Calculated properties

[r²SCAN+rVV10] Pb2BrClF2 (space group P4mm): volume = 21 Å³ per atom
[r²SCAN+U] triclinic Fe13 O30 Ti7 (space group P1, #1): volume = 10 Å³ per atom
[r2SCAN meta-GGA] LiSnTe2 (space group C2/c): volume = 28 Å³ per atom
[r2SCAN meta-GGA] rhombohedral Sc2 Se1 Te1 (space group R-3m, #166): volume = 23 Å³ per atom
[r2SCAN meta-GGA] monoclinic Rh1 Ru5 (space group Cm, #8): volume = 14 Å³ per atom
[r²SCAN+rVV10] orthorhombic Ag2 Ge1 S2 Te1 (space group Cmc2_1, #36): volume = 25 Å³ per atom
[r2SCAN meta-GGA] hexagonal Ba1 Pd5 (space group P6/mmm, #191): volume = 19 Å³ per atom
[r²SCAN+rVV10] Mo2Te3Se (space group P21/m): volume = 25 Å³ per atom
[r²SCAN+rVV10] tetragonal neptunium diarsenide (space group P4/nmm, #129): volume = 22 Å³ per atom [measured: volume = 20.95 Å³/atom (diffraction)]
[r2SCAN meta-GGA] monoclinic Ga2 Li2 Se3 Te1 (space group C2, #5): volume = 25 Å³ per atom
[r2SCAN meta-GGA] ScCrB4 (space group Pbam): volume = 9 Å³ per atom
[r2SCAN meta-GGA] hexagonal As1 Fe1 Mn1 (space group P-62m, #189): volume = 14 Å³ per atom [measured: volume = 13.38 Å³/atom (diffraction)]
[r2SCAN meta-GGA] tetragonal Bi1 O4 Pu1 (space group I4_1/amd, #141): volume = 13 Å³ per atom
[r2SCAN meta-GGA] orthorhombic Li2 O2 Pd1 (space group Immm, #71): volume = 10 Å³ per atom [measured: volume = 10.41 Å³/atom (diffraction)]
[r2SCAN meta-GGA] Ca2Mn3O8 (space group C2/m): volume = 11 Å³ per atom [measured: volume = 11.53 Å³/atom (diffraction)]
[r2SCAN meta-GGA] tetragonal Hf2 Sb3 Zn1 (space group P-4m2, #115): volume = 22 Å³ per atom